r2SCAN+rVV10 gives Y4SbP2 (No. 63) a calculated band gap in the presence of spin-orbit coupling of 0.00 eV. r2SCAN gives Ni2FeSi (P4/mmm) a real relative permittivity (n² − k²) at 633 nm of -5.1 and a dielectric loss factor ε″ at 633 nm wavelength of 37. r2SCAN gives LiCa2PuS4 (No. 10) a nearest-neighbour bond length d(Li–S) of 2.75 angstrom, a nearest-neighbour bond length d(Pu–S) of 2.76 angstrom and a nearest-neighbour bond length d(Ca–S) of 2.81 angstrom. r2SCAN gives YScAs2 (No. 123) a ΔEf of -1.66 eV per atom. r2SCAN gives Sr2GaTaO6 (No. 12) a hole effective mass along [010] of 1.4 m0, a c-axis hole effective mass of 1.5 m0 and a hole effective mass along a* of 4.9 m0. r2SCAN gives ScAgIn (No. 194) an Im ε_inter at ħω = 3 eV of 11 and an Im ε_inter at ħω = 5 eV of 7.2. r2SCAN+U shifted to the HSE06 gap gives Tl2HgUBr6 (No. 1) a refractive index extrapolated to infinite wavelength of 1.90, an electronic contribution to the dielectric constant of 3.61, an index of refraction at 589 nm of 1.97, a long-wavelength refractive-index anisotropy of 0.042, a birefringence (λ = 589 nm) of 0.048 and an Abbe number of 18. r2SCAN gives SrCaZn2Si2 (No. 164) a Zn 3d electron count per atom (filled states) of 10, a band center ε_3d − EF of occupied Zn states of -7.77 eV, a Si 3p electron count per atom (filled states) of 4.3 and a band center ε_3p − EF of occupied Si states of -2.29 eV. r2SCAN+rVV10 predicts that Ba2PdAuBi2 (No. 187) (remark: metallic, and in good metals electrons carry most of the heat) has a bulk/shear modulus ratio of 2.22, a longitudinal speed of sound of 3.02 km s⁻¹, a shear wave velocity of 1.60 km s⁻¹, a vm of 1.79 km s⁻¹, a θ_Debye of 168 K and a minimum phonon thermal conductivity of 0.34 W m-1 K-1. r2SCAN gives MgZnS2 (No. 156) a valence-band hole effective mass within the ab plane of 1.1 m0 and a c-axis hole effective mass of 3.0 m0. r2SCAN+rVV10 gives C12H8Br2CuN4Se2 (P-1) a ΔEf of 0.07 eV per atom. r2SCAN gives Co4Ni (No. 87) an unscreened Drude plasma energy of 7.09 eV, a lowest of the three principal unscreened plasma energies of 7.03 eV, a lowest plasmon frequency of 12.02 eV, a −ε1/ε2 at 633 nm of 0.53, a fraction of incident sunlight absorbed by an opaque specimen of 28 % and a light transmittance τv of a 10 nm layer of 22 %. r2SCAN+rVV10 predicts that Zr3GeTe3 (I4132) has a bulk modulus K of 69 GPa. HSE06 predicts that hexagonal GaS has a calculated minimum direct band gap of 2.76 eV and a calculated band gap in the presence of spin-orbit coupling of 2.33 eV. Experimentally, it has a smallest direct gap of 3.05 eV and a band gap of 2.5 eV. r2SCAN+rVV10 gives C6H18N2O6P2 (No. 14) a ΔE(VB1–VB2) of 0.00 eV. HSE06 predicts that CuFe3(PO4)4 (No. 6) has a calculated minimum direct band gap of 1.63 eV.